Calculated properties

Experimentally, ZnGeAs2 (I-42d) has a volume of 22.40 Å³/atom (diffraction). At the HSE06 hybrid DFT level, chalcopyrite ZnGeAs2 in I-42d shows a volume of 23 Å³ per atom.
According to HSE06 hybrid DFT, W3Si2 in #127 (under biaxial strain of +1% in the (001) plane) has a volume of 14 Å³ per atom.